{"formula": "MnTiO2Br2", "sg": "Pmm2", "case": "+2% uniaxial strain along [100], other dimensions held", "xc": "rev-vdW-DF2", "magnetic moment per atom [Bohr magnetons per atom]": 0.83}
{"formula": "HfTlAlBi2", "sg": "P-4m2", "case": "-2.4% biaxial strain in (100), no Poisson relaxation", "xc": "PET-OMAD-S (machine-learned potential)", "energy difference ΔE with respect to the unstrained lattice [meV atom⁻¹]": 9.452, "mean biaxial stress (tension positive) [GPa]": -2.176}
{"formula": "Ba2LaCu2TlO7", "sg": "Pmm2", "xc": "MACE-MPA-0 (machine-learned potential)", "volume [Å^3/atom]": 15.4}
{"formula": "Sc2AlN3", "sg": "Immm", "case": "+3% (001) biaxial strain", "xc": "PBEsol", "remark": "doubtful", "electron effective mass m* [m_e]": 0.32}
{"formula": "Cu3Au-type Pt3Mn", "case": "ferromagnetic (111) sheets with alternating magnetization", "experiment": "Pt3Mn (Cu3Au type, Pm-3m): ordered moment 3.6 μB (for Mn, 77 K, neutron diffraction and magnetization)", "xc": "PBEsol", "D(E) averaged from about 0.4 eV below to about 0.4 eV above E_F [states/eV per atom]": 1.020, "largest atomic spin magnetic moment [Bohr magnetons]": 3.774}
{"formula": "Mg2ZrSnO6", "sg": "I4/m", "xc": "PBEsol", "lowest zone-centre optic mode frequency (negative when imaginary) [cm⁻¹]": -276.0}
{"formula": "rock salt niobium(IV) carbide", "sg": "Fm-3m", "case": "pressure: 4.5 GPa", "experiment": "NbC (Fm-3m) at ambient pressure: volume 11.16 Å³/atom (diffraction)", "xc": "MEAM (force field)", "volume [Å^3/atom]": 11.7}
{"formula": "GaBN2", "sg": "P3m1", "xc": "PBEsol", "electron effective mass m* [m_e]": 0.38}